{"compound": "Mg2Hg3STe4", "space_group": "R3m", "method": "r2SCANh", "cell volume per atom [Å3/atom]": 32.6}
{"compound": "ordered Hg0.5Zn0.5Se", "space_group": "Cm", "system": "at p = 4 GPa", "method": "DFT (r2SCAN)", "cell volume per atom [Å3/atom]": 24.3}
{"compound": "TiWPtAl3", "space_group": "Amm2", "system": "-2% axial strain in the [010] direction", "method": "hybrid DFT (HSE06)", "cell volume per atom [Å3/atom]": 14.9}
{"compound": "ordered Ta0.5Nb2.5V2", "space_group": "Amm2", "method": "DFT (PBEsol)", "cell volume per atom [Å3/atom]": 15.8}
{"compound": "Cs2NaNbSe4", "space_group": "I-42m", "method": "DFT (PBEsol)", "cell volume per atom [Å3/atom]": 33.8}
{"compound": "Sc2AlN3", "space_group": "P-3m1", "method": "DFT (r2SCAN)", "cell volume per atom [Å3/atom]": 10.4}
{"compound": "RbScGeCl6", "space_group": "P312", "system": "(10-10) biaxial strain, ε = -2.25%", "method": "r2SCAN+rVV10", "cell volume per atom [Å3/atom]": 29.8}
{"compound": "NbCd3", "space_group": "Pm-3m", "method": "SCAN", "cell volume per atom [Å3/atom]": 19.1, "observed": "volume 18.72 Å³/atom (diffraction)"}
{"compound": "AuInPd2", "space_group": "P4/mmm", "method": "DFT (PBEsol)", "cell volume per atom [Å3/atom]": 16.4}
{"compound": "In2Ga2SbN5", "space_group": "R3m", "method": "DFT (PBEsol)", "cell volume per atom [Å3/atom]": 14.2}
{"compound": "1T-TaS2", "system": "(0001) biaxial strain, ε = -1.2%", "method": "HSE06+D3(BJ)", "cell volume per atom [Å3/atom]": 17.7, "observed": "unstrained TaS2 (Fmm2): volume 35.06 Å³/atom (diffraction)"}
{"compound": "SnSi6C", "space_group": "P-42m", "system": "+1.2% biaxial strain in the (001) plane", "method": "hybrid DFT (HSE06)", "cell volume per atom [Å3/atom]": 18.8}
{"compound": "Mg4AuCu3", "space_group": "P4/mmm", "method": "r2SCAN+SOC", "cell volume per atom [Å3/atom]": 15.7}
{"compound": "SrS3", "space_group": "Pc", "method": "DFT (PBEsol)", "cell volume per atom [Å3/atom]": 23.9}
{"compound": "CuHgInTe3", "space_group": "P1", "method": "r2SCAN+D4", "cell volume per atom [Å3/atom]": 31.6}
{"compound": "hexagonal Li3Sb", "space_group": "P63/mmc", "method": "DFT (PBEsol)", "cell volume per atom [Å3/atom]": 19.3, "observed": "volume 19.88 Å³/atom (diffraction)"}
{"compound": "Ba2PdAuP2", "space_group": "P-6m2", "system": "at p = 2 GPa", "method": "DFT (PBEsol)", "cell volume per atom [Å3/atom]": 23.5}
{"compound": "WMo2Mn", "space_group": "Imm2", "method": "r2SCAN+rVV10", "cell volume per atom [Å3/atom]": 14.4}
{"compound": "ScTiCu4In2", "space_group": "P4/mmm", "method": "PET-OMat-S (machine-learned potential)", "cell volume per atom [Å3/atom]": 15.8}
{"compound": "V3MoW", "space_group": "Cmcm", "method": "r2SCAN+SOC", "cell volume per atom [Å3/atom]": 14.1}
{"compound": "Zn2OS", "space_group": "Pmmn", "method": "SevenNet-0 (machine-learned potential)", "cell volume per atom [Å3/atom]": 13.8}
{"compound": "ordered Mg0.5Cd0.5SnO3", "space_group": "Pm", "method": "HSEsol", "cell volume per atom [Å3/atom]": 13.8}
{"compound": "Cu2CdSnS2Te2", "space_group": "Fmm2", "method": "PET-OMat-S (machine-learned potential)", "cell volume per atom [Å3/atom]": 26.1}
{"compound": "RbAlPH", "space_group": "P63mc", "system": "+1.5% biaxial strain in the (0001) plane", "method": "hybrid DFT (HSE06)", "cell volume per atom [Å3/atom]": 22.2}